Calculated properties

Calculations on Ruddlesden-Popper Sr2ZrO4 (I4/mmm) with HSE06@PBE yield a calculated E_gap of 5.1 eV. Calculations on CsTlF3 (Fm-3m) with r²SCAN yield a calculated E_gap of 2.5 eV. Calculations on filled skutterudite LaFe4P12 (uniaxial strain ∥ [111]: -2.4%, transverse dimensions constant) with RPBE yield a calculated E_gap of 0.0 eV. Measurements on unstrained LaFe4P12 (Im-3) find a band gap of 0 eV (a metal, no gap). Calculations on K5AgTe3 (P-62m) with DFT-LDA yield a calculated E_gap of 1.0 eV. With GGA-PBEsol, we obtain for HfZr3O8 (Pmm2) a calculated E_gap of 4.1 eV. With r²SCAN+D3(BJ), we obtain for 33R-SiC a calculated E_gap of 2.4 eV. In experiments on it, the band gap is 3.0 eV (33R). With optB88-vdW, we obtain for AsGaSe2Te (R3m, rhombohedral) a calculated E_gap of 0.0 eV. Calculations on ZrTiV2N4 (P2/m, monoclinic) (under biaxial strain of +2.4% in the (001) plane) with SCAN (remark: doubtful) yield a calculated E_gap of 0.0 eV. With HSE06@PBE, we obtain for MgCdSn2O6 (R3, rhombohedral) (3 GPa) a calculated E_gap of 3.2 eV. Calculations on AlB7As8 (Pmm2, orthorhombic) with PBE+D3(BJ) yield a calculated E_gap of 0.0 eV. With GW (G₀W₀@PBEsol), we obtain for Zn3S2Se (P3m1, trigonal) (+2.4% (11-20) biaxial strain, out-of-plane dimension fixed) a calculated E_gap of 2.0 eV. With r²SCAN, we obtain for GeTiO3 (Pm-3m) a calculated E_gap of 2.4 eV. Calculations on MnIrAl2 (P4/mmm) with rVV10 yield a calculated E_gap of 0.0 eV. With r²SCAN+rVV10, we obtain for SrCaHf2O6 (P4/mmm, tetragonal) a calculated E_gap of 4.3 eV. Calculations on SbInSe2Te (R3m, rhombohedral) with HSE06@PBE (remark: doubtful: the step to a band edge, which was taken from another method's bands, may not hold here) yield a calculated E_gap of 0.4 eV. With r²SCAN, we obtain for TiTaGeSi3 (C222) (-3% biaxial strain in the (010) plane) a calculated E_gap of 0.0 eV. With AM05, we obtain for Fe4CoO5 (I4/mmm) (+4.5% shear strain between [110] and [001]) a calculated E_gap of 0.0 eV. With HSE06@PBE, we obtain for GeSiN2O (Cm, monoclinic) (uniaxial strain ∥ [010]: +3%, transverse dimensions constant) a calculated E_gap of 4.6 eV. With GW (G₀W₀@PBE), we obtain for SiGe (P3m1, trigonal) (uniaxial strain ∥ [0001]: +2%, transverse dimensions constant) a calculated E_gap of 0.8 eV. Measurements on Si0.5Ge0.5 (alloy, amorphous) find an optical gap of 1.43 eV (film, hydrogenated a-Si,Ge:H, about 50 at.% Ge, magnetron sputtered, Tauc plot). With PBE+D2, we obtain for Ge3Sb4 (I-43d, cubic) a calculated E_gap of 0.0 eV. With GGA-PBE, we obtain for a 2D sheet of Sb4Se3Te3 (under an in-plane biaxial strain of -1.5%) a calculated E_gap of 0.3 eV. With GGA-PBEsol, we obtain for CdZn4Se5 (I-4m2) (-1% biaxial strain in the (100) plane) a calculated E_gap of 1.0 eV. In the lab, Cd0.2Zn0.8Se (alloy, zincblende, F-43m) shows a band gap of 2.37 eV (film, 300 K, spectroscopic ellipsometry). Calculations on h-BN (P63/mmc) (+3.6% shear strain between [1-100] and [11-20]) with HSE06@PBE yield a calculated E_gap of 4.8 eV. Experiment gives unstrained BN (hexagonal, P63/mmc) a band gap of 5.96 eV. With PBE0@PBE, we obtain for In3AlP4 (P-43m, cubic) (under biaxial strain of +1.2% in the (001) plane) a calculated E_gap of 2.4 eV. As measured, In3AlP4 (alloy, P63mc) has a band gap of 2.05 eV (nanostructure, 300 K, cathodoluminescence).